First-principles data

## rock-salt AgF (Fm-3m)
r2SCAN-L results
lattice constant a: 4.948 Å
experiment: a = 4.93 Å (NaCl type)

## perovskite NaMnF3
PBE+D3 results
lattice constant a: 5.778 Å
lattice constant b: 8.022 Å
lattice constant c: 5.546 Å
experiment: a = 5.747, b = 8.004, c = 5.548 Å (diffraction, on the paper's own axes)

## B2 ScPd
r2SCAN0 results
lattice constant a: 3.289 Å
experiment: a = 3.283 Å (experimental lattice constant quoted from earlier work)

## δ-NbNi3
AM05 results
lattice constant a: 4.191 Å
lattice constant b: 5.042 Å
lattice constant c: 4.491 Å
experiment: a = 4.26, b = 5.116, c = 4.565 Å (diffraction, on the paper's own axes)

## TiAl3-type TaPd3
DFT (PBEsol) results
lattice constant a: 3.876 Å
lattice constant c: 7.952 Å
experiment: a = 3.88, c = 7.978 Å (D022)

## demicheleite-(Cl) (BiSCl) (Pnma)
DFT-LDA results
lattice constant a: 7.572 Å
lattice constant b: 3.930 Å
lattice constant c: 9.702 Å
experiment: a = 7.75, b = 3.994, c = 9.976 Å (powder X-ray diffraction, on the paper's own axes)

## lawsonite (CaAl2Si2O7(OH)2·H2O) (Cmcm)
DFT-LDA results
lattice constant a: 5.745 Å
lattice constant b: 8.727 Å
lattice constant c: 12.985 Å
experiment: a = 5.85, b = 8.79, c = 13.122 Å (295 K, diffraction, on the paper's own axes)

## Ni3B (nickel boride) (Pnma)
PBE+D3 results
lattice constant a: 5.134 Å
lattice constant b: 6.566 Å
lattice constant c: 4.348 Å
experiment: a = 5.227, b = 6.613, c = 4.39 Å (powder XRD, on the paper's own axes)

## Ba3Er2P4S16 (Pbcn)
r2SCANh results
lattice constant a: 19.242 Å
lattice constant b: 10.319 Å
lattice constant c: 12.648 Å
experiment: a = 19.078, b = 10.241, c = 12.568 Å (293 K, diffraction, on the paper's own axes)

## YAg2 intermetallic (I4/mmm)
r2SCAN0 results
lattice constant a: 3.721 Å
lattice constant c: 9.203 Å
experiment: a = 3.701, c = 9.201 Å (MoSi2 type)

## Ti2SnC MAX phase
SCAN results
lattice constant a: 3.159 Å
lattice constant c: 13.636 Å
experiment: a = 3.163, c = 13.679 Å (211 MAX phase)

## potassium blue bronze (K3Mo10O30)
optB88-vdW results
lattice constant a: 18.325 Å
lattice constant b: 7.579 Å
lattice constant c: 9.938 Å
cell angle β: 117.84 degrees

## BaSrTi2O6 (barium strontium titanium oxide) (Fm-3m)
r2SCAN+D4 results
lattice constant a: 7.889 Å

## graphite (C) (P6_3/mmc)
rVV10 results
lattice constant a: 2.469 Å
lattice constant c: 6.711 Å
experiment: a = 2.46, c = 6.7 Å (graphite, 300 K)

## Tl2O (thallium oxide) (R-3m)
r2SCAN+D4 results
lattice constant a: 3.525 Å
lattice constant c: 38.741 Å
experiment: a = 3.516, c = 37.84 Å (anti-CdI2 polytype, rhombohedral)

## pyrite-type MnS2
r2SCAN meta-GGA results
lattice constant a: 6.056 Å
experiment: a = 6.09 Å (hauerite, pyrite type)